Calculated properties

Ag2 Co2 Cu1 (R3m) | PBEsol+DMFT | calculated E_g: 0.00 eV
Sr2SnO4 (strontium orthostannate) (P4_2/ncm), Ba atom occupying a Sr lattice site, substitution level 1/8 | HSEsol | calculated largest gap near E_F: 4.715 eV | calculated highest occupied to lowest unoccupied eigenvalue gap: 4.715 eV [lab value: undoped Sr2SnO4 (Cmce): optical gap 4.6 eV (roughly, at an unstated temperature, by optical absorption)]
Y2InN (Cmcm), (001) surface, 12.0 Å film | HISS | workfunction: 2.97 eV
Co2 La6 N1 (C2/m), (0 1 0) slab, 7.7 Å thick layer | DFT (r2SCAN) | workfunction: 2.36 eV
IrO2 (iridium dioxide) (P4_2/mnm), (1 0 1) slab, 12.9 Å thick layer | DFT (r2SCAN) | surface energy σ: 2.00 J/m²
Cu2 Hf1 (P6/mmm), (10-11) slab, 11.2 Å thick layer | r2SCAN+SOC | workfunction: 4.26 eV
Co4 Ni3 Pd3 (Cm), Fe atom occupying a Ni lattice site (next to 5 Co, 4 Ni and 3 Pd), substitution level 1/9 | DFT (PBEsol) | density of states within about 0.4 eV of the Fermi energy: 1.094 states/eV per atom | spin polarization around the Fermi energy: -68.40 % | cell spin magnetic moment: 32.66 Bohr magnetons | maximum spin magnetic moment on a single atom: 2.854 Bohr magnetons
Al1 P1 S1 Si1, neutral Si antisite on the Al site in a sheet, simulation box of 48 atoms | HSE12s (remark: doubtful) | cell spin magnetic moment: 1 Bohr magnetons
InGaPSb (Cm), Cd substituting for In (next to 1 P and 3 Sb), 1 in 9 | DFT (PBEsol) | substitutional energy: 0.39 eV
Mo3Si5C8 (R3m), P substituting for Si (site 4 of 5), 5% P | SCAN+rVV10 | density of states within about 0.4 eV of the Fermi energy: 0.355 states/eV per atom
Ba2SnBi2 (P4/mbm) | DFT (r2SCAN) | a: 8.567 angstrom | c: 5.221 angstrom | density: 7.031 g cm⁻³ | average nearest-neighbour interatomic distance: 3.313 angstrom | minimum atomic pair distance r_min: 3.072 angstrom
C1 Ge6 Si5 Sn2 (P1), neutral vacancy on the Sn sublattice, 42 atoms per supercell, pure elements as reference | DFT (LDA) (remark: doubtful: it includes the strain energy of another functional's geometry) | defect formation energy: 3.05 eV
B2 Ir7 Y3 (C2/m), neutral vacancy on the B sublattice, simulation box of 36 atoms | r2SCAN+SOC | density of states within about 0.4 eV of the Fermi energy: 0.743 states/eV per atom
Ir1 Se4 Sn1 (C2/m), 2D sheet, layer count 2 | optB86b-vdW | workfunction: 5.82 eV
ordered In0.875Ga0.125As0.875Sb0.125 (Cm) | vdW-DF2 | calculated highest occupied to lowest unoccupied eigenvalue gap: 0.015 eV
ordered Hf0.5Zr2.5GaO (Amm2) | HSEsol+SOC | density of states within about 0.4 eV of the Fermi energy: 0.415 states/eV per atom
Fe2 Si3 Zr3 (Cmcm), Sn atom occupying a Si lattice site (next to 2 Fe and 7 Zr), substitution level 1/18 | DFT (r2SCAN) | substitutional energy: 1.23 eV
Ag3 Ba4 Cu1 (Pmm2), neutral vacancy on the Ba sublattice (next to 5 Ag and 2 Cu), 32 atoms per supercell, pure elements as reference | PET-MAD-S 1.6 (machine-learned potential) | defect formation energy: 1.75 eV
ordered Sc0.5Al0.5N (P-4m2) | optB86b-vdW | G_VRH: 58.53 GPa | VRH Young's modulus: 157.2 GPa | excess enthalpy over a mechanical mixture of F-43m AlN and F-43m ScN: 103.8 meV atom⁻¹ | VRH Poisson's ratio: 0.343 | polycrystalline longitudinal sound velocity: 8.560 km/s | shear sound speed (polycrystalline): 4.188 km/s
Te4 Ti3 (C2/m) | DFT (PBEsol) | calculated E_g: 0.00 eV
Cl6 Li1 Rb1 Sn1 (P312) | hybrid DFT (HSE06) | calculated E_g: 4.52 eV
As2Te3 (arsenic(III) telluride), 2D sheet | hybrid DFT (HSE06) | conduction band minimum below the vacuum level: 4.24 eV
Cr1 Mn4 Nb5 (P4/mmm) | DFT (PBEsol) | shear sound speed (polycrystalline): 3.030 km/s | Debye temperature (elastic): 420.9 K
Al8 Au4 Ca1 Si1 (P4mm) | AM05 | density of states within about 0.4 eV of the Fermi energy: 0.279 states/eV per atom